According to r²SCAN, tetrasodium silicate (Na4SiO4) (space group P-1, triclinic) has a theoretical E_g of 3.98 eV.
At the HSE level, Ca7CuV8O16 (space group C2, monoclinic) shows a theoretical E_g of 1.62 eV.
At the HSE level, Na7Sr8Mn8CuH48 (space group Imm2, orthorhombic) shows a theoretical E_g of 2.55 eV.
According to r2SCANh, Ag2ZnSnSeS3 (space group Cm, monoclinic) has a theoretical E_g of 1.13 eV.
At the B3LYP level, Ca7Zn24GeO32 (space group P1, triclinic) shows a theoretical E_g of 2.00 eV.
According to HSE, Ba4Ti3O10 (space group Fmm2, orthorhombic) has a theoretical E_g of 3.84 eV.
According to HSE, Bi2ZnO5 (space group Pbca, orthorhombic) has a theoretical E_g of 1.40 eV.
At the HSE level, CaHgO2 (space group R-3m, rhombohedral) shows a theoretical E_g of 1.84 eV.
In experiments on LiInO2 (I41/amd), the optical gap is 4.0 eV (from a Tauc plot, at an unstated temperature, by diffuse reflectance, on a powder). According to HSE, lithium indate (LiInO2) (space group R-3m, rhombohedral) has a theoretical E_g of 4.01 eV.
According to HSE, NaCuTe (space group P4/nmm, tetragonal) has a theoretical E_g of 1.75 eV.
According to HSE, dysprosium oxymolybdate (Dy2MoO6) (space group C2/c, monoclinic) (remark: 4f levels left out) has a theoretical E_g of 3.58 eV.
According to r²SCAN, Ca2BiGaO6 (space group P21/c, monoclinic) has a theoretical E_g of 1.91 eV.